DFT results

ScPtP (P6<sub>3</sub>/mmc) was studied in r2SCAN, where its volume equals 17.0 Å³/atom.
barium zirconium borate (BaZr(BO<sub>3</sub>)<sub>2</sub>) (C2/c) was studied in r2SCAN, where its volume equals 12.1 Å³/atom. Experimentally, BaZr(BO3)2 (R3c) has a volume of 13.07 Å³/atom (diffraction).
Within r²SCANh, sodium tetrachlorozincate (Na<sub>2</sub>ZnCl<sub>4</sub>) (I-4) is found to have a volume of 29.3 Å³/atom.
LaSbS (P4/nmm) was studied in r2SCAN, where its volume equals 26.6 Å³/atom.
Within r²SCAN+U+rVV10, YMn3O6 (C2/m) is found to have a volume of 12.5 Å³/atom.
Within r2SCAN, LaAuAs2 (P21/m) is found to have a volume of 22.8 Å³/atom.
cerussite (PbCO3) (Pnma) was studied in PBE, where its volume equals 14.1 Å³/atom. In the lab, it shows a volume of 13.54 Å³/atom (diffraction).
SrAlPbH (P3m1) was studied in r2SCAN, where its volume equals 23.1 Å³/atom.
mercurous oxide (Hg<sub>2</sub>O) (P2<sub>1</sub>/c) was studied in r²SCAN+rVV10, where its volume equals 19.0 Å³/atom.
Rb2SnI6 (P4/mnc) was studied in r²SCAN+rVV10, where its volume equals 41.7 Å³/atom. In experiments on Rb2SnI6 (Fm-3m), the volume is 43.36 Å³/atom (diffraction).
Within r2SCAN, LaPtSi (P2<sub>1</sub>3) is found to have a volume of 22.4 Å³/atom.
Within r²SCAN+rVV10, Zr<sub>2</sub>Te<sub>3</sub>I (Pm) is found to have a volume of 31.3 Å³/atom.
Within r2SCAN, ErAlSi (Cmcm) is found to have a volume of 19.0 Å³/atom.
EuNb<sub>4</sub>O<sub>6</sub> (P4/mmm) was studied in r2SCAN, where its volume equals 12.8 Å³/atom.
Within r²SCAN+rVV10, Sr<sub>3</sub>BeO<sub>4</sub> (P-43m) is found to have a volume of 16.4 Å³/atom.
Within PBE, K3Cr4S8 (R-3m) is found to have a volume of 20.7 Å³/atom.
Ni2ScRuO6 (R3) was studied in r²SCAN+U, where its volume equals 10.5 Å³/atom.
Within r²SCAN+U, KLiMnO<sub>3</sub> (C2/m) is found to have a volume of 12.9 Å³/atom.
Within r²SCAN+U, FeCrSiO<sub>5</sub> (C2/c) is found to have a volume of 11.0 Å³/atom.
Within r²SCAN+U, AlCr3O6 (R3) is found to have a volume of 9.4 Å³/atom.
barium monoxide (BaO) (F-43m) was studied in r2SCAN, where its volume equals 26.0 Å³/atom.
Within r2SCAN, FrRbGaF<sub>5</sub> (Pmmm) is found to have a volume of 20.6 Å³/atom.
FeTiF<sub>7</sub> (Imma) was studied in r²SCAN+U, where its volume equals 14.5 Å³/atom.
Within r²SCAN+U, Be<sub>3</sub>Mn<sub>3</sub>S<sub>2</sub>O<sub>12</sub> (Ia-3d) is found to have a volume of 8.6 Å³/atom.